DFT results

With PET-OMat-S (machine-learned potential), we obtain for Co<sub>6</sub>NbTi (P4/mmm, no. 123) (-0.75% equibiaxial strain in (001)) a V/N of 11.7 Å³ per atom.

In experiments on GaP0.25As0.75 (alloy, F-43m), the band gap is 1.72 eV (film, photoluminescence). With B3LYP, we obtain for ordered GaP<sub>0.25</sub>As<sub>0.75</sub> (Amm2, no. 38) a theoretical VBM–CBM gap of 1.90 eV.

Calculations on PbSi<sub>3</sub>Ge<sub>4</sub> (P3m1, no. 156) with PBE yield a V/N of 24.4 Å³ per atom.

With GFN1-xTB (tight binding), we obtain for 2H-AlP (+1% uniaxial strain parallel to [1-100]) a ΔE vs. the undeformed cell of 0.673 meV atom⁻¹ and a longitudinal stress in uniaxial tension (+) or compression (−) of 1.002 GPa.